| Compound | Symmetry | System | Functional | Remark | Result | expt. |
|---|---|---|---|---|---|---|
| Cd3 Se1 Te2 | Cc, #9 | (0 1 0) facet, 6.7 Å slab | HISS | - | electron affinity 3.55 eV | - |
| Cs2 F6 Ga1 Rb1 | Fm$\bar{3}$m, #225 | (1 1 0) facet, 6.5 Å slab | r2SCAN | - | electron affinity 1.06 eV | - |
| Hf1 Pb1 Pt1 | - | (110) slab, ~11 Å thick | r2SCAN | - | work function 4.25 eV | - |
| Cd1 S2 Zn1 | Pmc2$_{1}$, #26 | (1 1 0) facet, 6.8 Å slab | r2SCAN | - | electron affinity 3.83 eV | - |
| K2 O3 S1 | P$\bar{3}$m1, #164 | chlorine replacing oxygen, 1 out of 18 | HSE06 | - | computed gap between filled and empty levels 2.644 eV; net spin moment of the cell 1 μB; largest spin moment on one atom 0.353 μB | - |
| Ag1 Ba2 Ir1 N1 | P4/mmm, #123 | - | r2SCAN | - | lattice constant a 5.804 Å; lattice constant c 3.774 Å | - |
| stannite-type SnHgCu2Te4 | - | bismuth substitutional on tin, 1 in 4 | PBEsol+D3 | doubtful | net spin moment of the cell 0.013 μB; largest spin moment on one atom 0.001 μB | - |
| Au2 Mn1 Zn1 | Fm$\bar{3}$m, #225 | (1 1 0) facet, 4.4 Å slab | HSE06 | - | computed band gap 0.00 eV | - |
| Ba1 Cl1 N1 Sr1 | R3m, #160 | lead replacing strontium, 1 out of 7 | HSE06 | - | computed widest gap near the Fermi level 2.377 eV; computed gap between filled and empty levels 2.377 eV | - |
| Zr8Cu | I4/mmm | (001) surface, 4.2 Å film | PET-MAD-S 1.6 (machine-learned potential) | - | surface energy 1.47 J/m2 | - |
| Sc3Zn4SnSi | P-6 | - | r2SCAN | - | formation energy -0.54 eV/atom | - |
| In4 Ir6 Sc3 Zr1 | Pm, #6 | - | MACE-MPA-0 (machine-learned potential) | - | volume 18.8 Å³/atom | - |
| F5 Li2 Mn1 | C2/c, #15 | neutral fluorine monovacancy (next to 2 Li and 1 Mn), 32-atom supercell, referenced to the pure elements | PBEsol | - | formation energy 4.08 eV | - |
| Hf4C3N | P4/mmm | (110) surface, 11.4 Å film | PBEsol | - | density of states within about 0.2 eV of the Fermi level 0.163 states/eV per atom | - |
| Ag2 Ga1 Sr2 | C2/c, #15 | (1 0 0) facet, 20.0 Å slab | r²SCAN+SOC | - | work function 2.35 eV | - |
| Ag2 Ge1 S1 Se2 | Cmc2$_{1}$, #36 | (1 0 0) facet, 12.1 Å slab | HSE06 | - | mean distance to the nearest neighbour 2.400 Å; distance between the film's outermost nuclei 10.29 Å; shortest distance between two atoms 2.293 Å | - |
| TaNbRu4Rh2 | Pmm2 | neutral Nb vacancy, 32-atom cell, from the pure elements | r2SCAN | - | formation energy 4.60 eV | - |
| Cd2TiO4 | P4322 | - | PBEsol | - | formation energy -1.97 eV/atom | - |
| Ni3 Si4 | R$\bar{3}$m, #166 | (11$\bar{2}$0) facet, 9.0 Å slab | BLYP | - | density of states within about 0.2 eV of the Fermi level 0.351 states/eV per atom | - |
| Bi1 Sb1 Se1 Te2 | R$\bar{3}$m, #166 | two-dimensional structure, 1L nanosheet | r²SCAN+D3(BJ) | - | formation energy -0.20 eV/atom | - |
| Mg1 O4 Zn3 | C2/m, #12 | (0 0 1) facet, 11.1 Å slab | HSE06 | - | computed band gap 3.30 eV | Mg1 O4 Zn3 (alloy, P63mc): band gap 3.83 eV (film, optical absorption) |
| As1 P3 | Pm, #6 | two-dimensional structure, 1L nanosheet | HSE12 | - | computed band gap 2.84 eV | - |
| CaWO4 | I41/amd | Ta substituting for W, 1 in 6 | CAM-B3LYP | - | computed widest gap near the Fermi level 5.388 eV; computed gap between filled and empty levels 3.426 eV; net spin moment of the cell 1 μB; largest spin moment on one atom 0.261 μB | - |
| SrCaSb | I4/mmm | - | HSE06 | - | computed band gap 0.64 eV | - |
| Nb5 S2 | I4/mmm, #139 | (1 1 0) facet, 9.5 Å slab | BLYP | - | computed band gap 0.00 eV | - |
| Zr6MnPb2 | P-62m | - | PET-OMat-S (machine-learned potential) | - | shear modulus (Hill average) 47.08 GPa; Young's modulus (Hill average) 121.2 GPa; elastic constant C11 155.5 GPa; elastic constant C12 61.40 GPa; elastic constant C13 74.63 GPa; elastic constant C33 123.2 GPa | - |
| As1 Fe3 | Pm$\bar{3}$m, #221 | (1 1 1) facet, 8.3 Å slab | HSE06 | - | magnetic moment 2.17 μB/atom | - |
| Mg1 Rh3 Ti2 | P4/mmm, #123 | - | WC | - | density of states within about 0.4 eV of the Fermi level 0.791 states/eV per atom | - |
| Cr1 Nb1 Te5 | P2$_{1}$/m, #11 | (0 1 0) facet, 9.6 Å slab | r2SCAN | - | magnetic moment 0.37 μB/atom | - |
| AlCu | P21/m | (010) surface, 8.0 Å film | HSE06 | - | computed band gap 0.00 eV | bulk AlCu (C2/m): band gap 0 eV (metallic, no gap) |
| FeCoPt3Ni4 | Cm | - | PET-OMat-S (machine-learned potential) | - | volume 12.6 Å³/atom | - |
| Au2 Eu1 Ge2 | I4/mmm, #139 | (1 0 0) facet, 4.4 Å slab | HISS | doubtful: it includes the strain energy of another functional's geometry | surface energy 0.87 J/m2 | - |